Within r²SCAN, the (100) surface of ZrRhPdAl (I-4m2) (6.2 Å film) is found to have an average nearest-neighbour interatomic distance of 2.660 angstrom, a film thickness measured between the outermost atomic centers of 4.471 angstrom and a minimum interatomic distance of 2.569 angstrom. Hf substituting for Ti (next to 4 Ga and 8 Ti) in Ti2Ga (Cmcm) (1 in 24) was studied in HSE06, where its substitution energy equals 0.59 eV. Within AM05, a neutral P vacancy (site 3 of 4) in Al7P4As2Sb (R3m) (56-atom cell, from the pure elements) (remark: doubtful: it includes the strain energy of another functional's geometry) is found to have a formation energy E_f of 3.63 eV. Within r2SCAN+SOC, the (110) surface of Cs2TlMnCl6 (Fm-3m) (7.5 Å film) is found to have an E_vac − E_VBM of 6.04 eV. Within SCAN, Hf4TiMoSi4 (P4/m) is found to have a computed bandgap energy of 0.00 eV. The Lu_{Sc} defect (12-fold site) in As2MoSc6 (P-62m, #189) (1 out of 18) was studied in r²SCAN, where its unit-cell parameter a equals 7.334 angstrom, its c equals 4.029 angstrom, its average distance from the dopant site to its 12 nearest neighbors equals 3.109 angstrom and its relative variation of the volume per atom equals 0.905 %. cubic zirconium(III) nitride was studied in r²SCAN, where its density of states within about 0.4 eV of the Fermi energy equals 0.320 states/eV per atom. Within r²SCAN, Ca6VSO7 (F-43m) (remark: doubtful: it includes the strain energy of another functional's geometry) is found to have a ΔH_mix relative to Ca6VO8 (Fm-3m) and Ca6VS8 (Fm-3m) of 144.6 meV/atom. A film, in (10-10) orientation, of AuScSn (thickness: approx. 8 Å, indexing: ordered cell, substitution: Cu for outermost Au) was studied in r²SCAN, where its density of states within about 0.2 eV of the Fermi energy equals 0.565 states/eV per atom. The V_{O}^0 defect (site 1 of 3) in FLaO4Te (C2/m, #12) (calculated in a cell of 28 atoms) was studied in PBE0, where its computed largest eigenvalue gap in the neighborhood of the Fermi level equals 5.005 eV and its computed HOMO-LUMO gap equals 5.005 eV. A film, in (001) orientation, of AgMg6Pt5 (approximately 14 Å in thickness, {101}-oriented in the parent tetragonal frame, indium in place of the outermost magnesium) was studied in HISS, where its density of states within about 0.2 eV of the Fermi energy equals 0.228 states/eV per atom. As substituting for Te in Hf3S3Se2Te (P3m1) (1 in 4) was studied in rVV10 (remark: doubtful), where its substitution energy equals 0.84 eV. Within PBEsol, the Bi_{Te} defect (4-fold site) in GaInSTe (Pm, #6) (1 out of 8) is found to have a substitution energy of 1.12 eV. Al2AsGa4Sb5 (C2, #5) was studied in SCAN, where its computed bandgap energy equals 0.51 eV. Within PET-OMat-S (machine-learned potential), Cr3MnTa2 (Cmmm, #65) is found to have a transverse acoustic velocity vT in polycrystalline form of 2.763 km/s and a Debye temperature (elastic) of 377.7 K. Within EV93, the Bi_{Mn} defect in MnAl (manganese aluminum) (P4/mmm, #123) (x_Bi = 6.25%) is found to have a density of states within about 0.4 eV of the Fermi energy of 0.552 states/eV per atom, a spin polarization near the Fermi level of -34.10 %, a net μ_spin per cell of 35.54 Bohr magnetons and a maximum site-projected spin moment of 2.629 Bohr magnetons. The Rb_{Ba} defect (12-fold site) in AuBa2Ca (R3m, #160) (x_Rb = 7.14%) was studied in r²SCAN, where its density of states within about 0.4 eV of the Fermi energy equals 1.038 states/eV per atom. A sheet of AsP (P21/m) (3 layers) was studied in HSE06+D3(BJ), where its computed smallest valence-to-conduction band gap at the same k-point equals 1.276 eV. In the lab, bulk P0.5As0.5 (alloy, Cmce) shows a band gap of 0.26 eV (absorption edge from polarised infrared reflection). Within r²SCAN, the (1 0 1) Co3Fe5Pd2 surface (P4/mmm, #123) (8.1 Å slab) is found to have a work function φ of 4.11 eV. Within r²SCAN, the Al_{Pd}^0 defect (12-fold site) in AlPd2Pt (Fmmm, #69) (pure-element reservoirs, 32-atom supercell) is found to have a formation energy E_f of -1.31 eV. Within r²SCAN, AuCu2Zn (Pmmm, #47) is found to have a density of states within about 0.2 eV of the Fermi energy of 0.264 states/eV per atom and an average band velocity magnitude at EF of 10.41 10⁵ m/s. Within r²SCAN, the (11-20) C2InZnZr4 surface (P-6m2, #187) (6.6 Å slab) is found to have a density of states within about 0.2 eV of the Fermi energy of 0.630 states/eV per atom. Within r2SCAN+rVV10, the (110) surface of Ti3FeIr2 (P4/mmm) (4.1 Å film) is found to have a magnetic moment per atom of 0.30 μ_B/atom. Within BEEF-vdW, the Sb_{Ti} defect in AgTi2 (I4/mmm, #139) (1 out of 18) (remark: doubtful: it includes the strain energy of another functional's geometry) is found to have a substitution energy of -0.42 eV. Within r2SCAN+SOC, In5AlN4P2 (P3m1) is found to have a formation enthalpy of -0.16 eV/atom. The V_{F}^0 defect in F2K3NaO6P2 (P-3m1, #164) (pure-element reservoirs, 42-atom supercell) was studied in PBEsol, where its formation energy E_f equals 5.37 eV. the (1 0 1) RuV8 surface (I4/mmm, #139) (8.4 Å slab) was studied in PBEsol, where its specific surface energy equals 3.07 J/m^2. Within r²SCAN, the (11-20) InSbSe2 surface (R-3m, #166) (18.7 Å slab) (remark: doubtful) is found to have a work function φ of 4.10 eV. Within HSE12s, a freestanding sheet of ZrW2O8 (zirconium tungstate) is found to have an E_vac − E_VBM of 10.47 eV. Within HSE06, HgMg2ZnTe4 (Pmm2) is found to have a directional harmonic mean hole mass ⟨1/mh*⟩⁻¹ of 0.329 m_0 and a ΔH_mix relative to HgZn3Te4 (Pmm2) and HgMg3Te4 (Pmm2) of 7.216 meV/atom. Within r2SCAN+D3(BJ)-ATM, Rh substituting for Cu in T′-La2CuO4 (I4/mmm) (1 in 5) (remark: doubtful: the run may have ended in a false, metastable or unconverged electronic or spin state) is found to have a density of states within about 0.4 eV of the Fermi energy of 0.193 states/eV per atom, a spin polarization near the Fermi level of -47.52 %, a net μ_spin per cell of 2.542 Bohr magnetons and a maximum site-projected spin moment of 0.925 Bohr magnetons. the (1 1 0) Ag2LaY surface (Fm-3m, #225) (13.0 Å slab) was studied in LDA (remark: doubtful: it includes the strain energy of another functional's geometry), where its specific surface energy equals 1.03 J/m^2.